First-principles data

IrAsTe, (010) film, about 12 Å thick, with S for the outermost Te / optB88-vdW / VBM depth below vacuum 5.62 eV
LuInO$_{3}$ (lutetium indium oxide) [Pnma, orthorhombic], (0 0 1) slab, d$_{slab}$ = 10.8 Å / HISS+SOC / VBM depth below vacuum 7.27 eV
ZnVO$_{3}$ (zinc vanadium oxide) [Cmcm, orthorhombic], (0 1 0) slab, d$_{slab}$ = 10.2 Å / r2SCAN+rVV10 / VBM depth below vacuum 5.64 eV
BaB6 [Pm-3m], (311) surface, 5.1 Å film / HSE06 / VBM depth below vacuum 3.14 eV
ordered GaP$_{0.2}$Sb$_{0.8}$ [Imm2, orthorhombic], (1 0 0) slab, d$_{slab}$ = 4.2 Å / sX-LDA / VBM depth below vacuum 5.48 eV
Be$_{2}$CdSe$_{3}$ (beryllium cadmium selenide) [Fdd2, orthorhombic], (0 1 0) slab, d$_{slab}$ = 17.4 Å / HLE17 / VBM depth below vacuum 7.11 eV
InRhO3 [Pnma], (001) surface, 10.5 Å film / PBEsol / VBM depth below vacuum 5.03 eV
ordered Mg$_{0.2}$Cd$_{0.8}$O [I$\bar{4}$, tetragonal], (1 0 0) slab, d$_{slab}$ = 3.9 Å / PBEsol / VBM depth below vacuum 5.83 eV
O1 Sb1 Se1, free-standing 2D crystal / LDA / VBM depth below vacuum 5.01 eV
Ag2 Cd1 Se2 Si1 Te2 [Fmm2, orthorhombic], (1 1 0) slab, d$_{slab}$ = 15.1 Å / LDA / VBM depth below vacuum 5.42 eV
Mo3 S5 Te1, free-standing 2D crystal / HSE06 (remark: doubtful) / VBM depth below vacuum 5.64 eV
SrTiO3 [P21/m], (010) surface, 5.8 Å film / r2SCAN / VBM depth below vacuum 5.37 eV; vs experiment: SrTiO3 (cubic perovskite, Pm-3m): ionisation energy 7.5 eV ((001) face, photoelectron spectroscopy)
S3 Se1 Sn1 Zr1 [Cm, monoclinic], free-standing 2D crystal, 2L / r2SCAN+rVV10 (remark: doubtful: the smearing may have much effect on the result) / VBM depth below vacuum 6.64 eV
Al3 As1 B2 P4 [Cm, monoclinic], (0 1 0) slab, d$_{slab}$ = 7.1 Å / PBEsol+D3(BJ) / VBM depth below vacuum 5.39 eV
Br1 Cl1 Zr1, neutral bromine antisite on the chlorine site in a sheet, 36-atom simulation cell / r2SCAN (remark: doubtful) / VBM depth below vacuum 4.17 eV
SrCa4S5 [C2/m], (010) surface, 8.1 Å film / HISS / VBM depth below vacuum 5.36 eV
BaScAuTe3 [Cmcm], (110) surface, 12.5 Å film / r2SCAN (remark: doubtful: the cells may differ in a second way, such as a distortion that only some of them made, so their differences needn't come from the stated change) / VBM depth below vacuum 4.94 eV
Br1 Ca1 I2 Rb1 [P2$_{1}$/m, monoclinic], (0 1 0) slab, d$_{slab}$ = 9.2 Å / PBEsol / VBM depth below vacuum 5.82 eV
RbGdTe$_{4}$ (rubidium gadolinium telluride) [P4/nbm, tetragonal], (1 0 0) slab, d$_{slab}$ = 13.5 Å / HSE06 / VBM depth below vacuum 4.87 eV
N6 O1 P4 [Pnnm, orthorhombic], (0 1 0) slab, d$_{slab}$ = 6.9 Å / r2SCAN+D3(BJ)-ATM / VBM depth below vacuum 6.85 eV
AcZnPO [P4/nmm], (100) surface, 18.3 Å film / r2SCAN+D3(BJ) / VBM depth below vacuum 3.81 eV
ordered WS$_{1.5}$Se$_{0.5}$ [Cm, monoclinic], free-standing 2D crystal, 2L / optB88-vdW (remark: doubtful) / VBM depth below vacuum 5.81 eV
CsVCl$_{6}$ (cesium vanadium chloride) [F$\bar{4}$3m, cubic], (1 1 0) slab, d$_{slab}$ = 17.7 Å / r2SCAN / VBM depth below vacuum 7.40 eV
PtS$_{2}$ (platinum sulfide) [Fd$\bar{3}$m, cubic], (0 0 1) slab, d$_{slab}$ = 12.5 Å / HLE17 / VBM depth below vacuum 7.01 eV
SrAuP, (100) film, about 8 Å thick (on the ordered crystal's own axes), with Ag for the outermost Au / HSE12+SOC / VBM depth below vacuum 3.16 eV
InP (indium phosphide) [P4$_{2}$/mnm, tetragonal], (0 0 1) slab, d$_{slab}$ = 10.4 Å / HSE06 / VBM depth below vacuum 5.51 eV; vs experiment: InP (F-43m): ionisation energy 5.75 eV
AlBNP [P3m1], (11-20) surface, 6.3 Å film / TPSS / VBM depth below vacuum 5.27 eV
Hf1 Pt1 Se2 Te2 [Cm, monoclinic], free-standing 2D crystal, 1-layer-thick film / LDA (remark: doubtful) / VBM depth below vacuum 5.05 eV
Ba$_{2}$TiSe$_{4}$ (barium titanium selenide) [I4/mmm, tetragonal], (1 0 0) slab, d$_{slab}$ = 7.4 Å / r2SCAN+SOC (remark: doubtful: the cell's symmetry or starting geometry may have kept it from a lower structure) / VBM depth below vacuum 4.27 eV
As1 I1 Te1 [P2$_{1}$/m, monoclinic], free-standing 2D crystal, 1-layer-thick film / PBEsol+D3(BJ) / VBM depth below vacuum 5.48 eV
AgCuF$_{3}$ (silver copper fluoride) [Pnma, orthorhombic], (0 0 1) slab, d$_{slab}$ = 11.0 Å / HSE06 (remark: doubtful) / VBM depth below vacuum 7.53 eV
RuSeTe [P21/c], (100) surface, 12.3 Å film / HSE06 / VBM depth below vacuum 5.19 eV